{"compound": "SiSI2", "space_group": "C2/m", "method": "rev-vdW-DF2", "electronic density of states near the Fermi level (within about 0.2 eV) [states/eV per atom]": 0.434}
{"compound": "PbSn2ZnO4", "space_group": "#107", "method": "r2SCAN meta-GGA", "remark": "doubtful: it includes the strain energy of another functional's geometry", "E_f [eV atom⁻¹]": -1.43}
{"compound": "GeSiO4", "space_group": "#20", "system": "+2% axial strain in the [001] direction", "method": "DFT (PBE)", "a-axis length [Å]": 7.170, "b-axis length [Å]": 7.180, "unit-cell edge length c [Å]": 7.255, "ρ_calc [g/cm3]": 2.929, "avg. NN distance rNN [Å]": 1.656, "shortest Si–neighbor distance in the first coordination shell [Å]": 1.635}
{"compound": "SnFeCu2S4", "space_group": "#121", "system": "[110] axis strained by +4.5%, remaining dimensions unchanged", "method": "DFT-LDA", "magnetization M [Bohr magnetons per atom]": 0.45}
{"compound": "AlGaFePd", "space_group": "#99", "method": "LAK", "average vF [10⁵ m/s]": 6.382}
{"compound": "Sn3SSe2", "space_group": "I4/mmm", "method": "PET-OMat-S (machine-learned potential)", "E_f [eV atom⁻¹]": -0.43}
{"compound": "MgSnP2", "space_group": "R3m", "method": "LDA+SOC", "E_f [eV atom⁻¹]": -0.23}
{"compound": "Nb3Si", "space_group": "#223", "system": "in the unit cell of Mo3Si", "method": "r2SCAN meta-GGA", "calculated band gap [eV]": 0.00, "measured": "unstrained Nb3Si (Pm-3n): band gap 0 eV (a metal, no gap)"}
{"compound": "BiPtLu", "space_group": "#216", "system": "in the unit cell of LaPtBi", "method": "DFT (PBE)", "avg. NN distance rNN [Å]": 3.017, "⟨dNN⟩ (Lu site, 4-fold coordination) [Å]": 3.017}
{"compound": "NiBe3NaF9", "space_group": "#188", "method": "PBE+U", "maximum site-projected spin moment [Bohr magnetons]": 1.850}
{"compound": "ZnCdSn2O4", "space_group": "#6", "method": "DFT (PBEsol)", "calculated band gap [eV]": 0.63}
{"compound": "Co2Cl3Br3", "system": "sheet", "method": "DFT (PBE)", "avg. NN distance rNN [Å]": 2.315, "separation of the outermost nuclei along the surface normal [Å]": 2.617, "a-axis length [Å]": 6.016, "⟨dNN⟩ (Co site, 6-fold coordination) [Å]": 2.330}
{"compound": "KLiBi2O6", "space_group": "R32", "system": "-1% uniaxial strain along [1-100]", "method": "DFT (PBEsol)", "a-axis length [Å]": 5.705, "unit-cell edge length c [Å]": 14.31, "ρ_calc [g/cm3]": 6.874, "avg. NN distance rNN [Å]": 2.147, "shortest Bi–neighbor distance in the first coordination shell [Å]": 2.085, "longest Bi bond length in the first coordination shell [Å]": 2.150}
{"compound": "VWS2Se2", "space_group": "P3m1", "system": "on the lattice of TaWS2Se2", "method": "PBE+D3(BJ)", "avg. NN distance rNN [Å]": 2.439, "⟨dNN⟩ (V site, 6-fold coordination) [Å]": 2.434}
{"compound": "Pt4SSe4Te3", "space_group": "#156", "system": "(0001) in-plane biaxial strain of +0.75%", "method": "PBE+D3(BJ)", "volume [Å3/atom]": 21.0}
{"compound": "Zr3N4", "space_group": "#220", "method": "DFT (PBEsol)", "ε(0)": 18.8, "measured": "Zr3N4 (amorphous): static permittivity 36 (film, grown by atomic layer deposition)"}